Simulation summary

Q: What does r²SCAN+U give for MnFeO(BO3) (Pnma)?
A: The electron mass (along b) is 2.7 m_e, the electron mass (along a) is 29 m_e and the electron mass (along c) is 36 m_e.

Q: What does DFT-r2SCAN give for NaCrSe2 (R-3m)?
A: The electron mass (in the ab plane) is 0.46 m_e and the electron mass (along c) is 0.72 m_e.

Task: estimate the r²SCAN+rVV10 result for CH8CuN2O5P2 (C2/c).
Answer: electron mass (at 19° from the normal to the ab plane) 12 m_e and electron mass (at 19° from a) 26 m_e

In the lab, MoSe2 (1H monolayer, P63/mmc) shows an electron mass of 0.8 m_e (monolayer, temperature dependence of Shubnikov-de Haas oscillation amplitude).
Q: What does r²SCAN+rVV10 give for MoSe2 (molybdenum(IV) selenide) (P-6m2)?
A: The electron mass (in the ab plane) is 0.76 m_e and the electron mass (along c) is 0.75 m_e.